First-principles data

- Y2Pt2Te [P-6m2], on the lattice of Y2Ni2Te: r²SCAN+rVV10 theoretical band gap 0.0 eV
- CuAgZnGeS₄ [No. 82], using the CuAgZnSnS₄ cell parameters: r²SCAN0 theoretical band gap 2.4 eV
- SrCaMgPSb [No. 36], using the SrCaMgAsSb cell parameters: sX-LDA theoretical band gap 1.2 eV
- CaYNi2As2 [P-3m1]: optB86b-vdW theoretical band gap 0.0 eV
- CaMo2O4 [I41/amd], +3.6% uniaxial strain along [100], other dimensions held: r²SCANh theoretical band gap 2.0 eV
- Cd₂MnI₅Cl [No. 8], uniaxial strain ∥ [100]: -1.5%: LDA+U theoretical band gap 1.9 eV
- intermetallic NbRhCu₄ [No. 216], P = 9 GPa: HSE06 hybrid DFT theoretical band gap 0.0 eV
- 1T-HfS2 [P-3m1], at 4 GPa: MN12-SX theoretical band gap 1.5 eV; vs experiment: HfS2 (P-3m1): band gap 2.06 eV (an indirect gap, at 20 K, by optical transmittance and thermoreflectance, on a single crystal)
- cadmium tin sulfide (Cd₃SnS₄) [No. 121], using the Cd₃SnSe₄ cell parameters: r2SCAN meta-GGA theoretical band gap 1.5 eV
- ZrTi3Zn4 [P4mm]: DFT (PBEsol) theoretical band gap 0.0 eV
- calcium lead telluride (Ca₄PbTe₅) [No. 139], P = 2 GPa: r²SCAN+SOC theoretical band gap 0.8 eV
- barium strontium sulfide (BaSr₂S₃) [No. 71]: DFT-LDA theoretical band gap 2.0 eV
- GaAlSeS [No. 156], (0001)-plane biaxial strain: -3%: GW (G₀W₀@r²SCAN) theoretical band gap 2.4 eV
- beta-MoB [Cmcm], +1.6% biaxial strain in the (001) plane: rev-vdW-DF2 theoretical band gap 0.0 eV; vs experiment: unstrained MoB (β, Cmcm): band gap 0 eV (metallic, no gap)
- cubic Hf3N4 [I-43d]: DFT (PBEsol) theoretical band gap 1.0 eV; vs experiment: band gap 2.05 eV (soft X-ray absorption and emission spectroscopy)
- tin silicide (Sn₃Si₇) [No. 119], P = 1.5 GPa: HISS (remark: doubtful) theoretical band gap 0.2 eV